Calculated properties

| Compound | Symmetry | Case | Functional | Calculated bandgap energy [eV] | expt. |
|---|---|---|---|---|---|
| TaIrGe | F-43m | +2.4% biaxial strain in the (110) plane, other dimensions held | mTASK | 1.43 | unstrained TaIrGe (cubic half-Heusler (LiAlSi-type), F-43m): band gap = 1.64 eV (ceramic, 300 K, UV-vis diffuse reflectance) |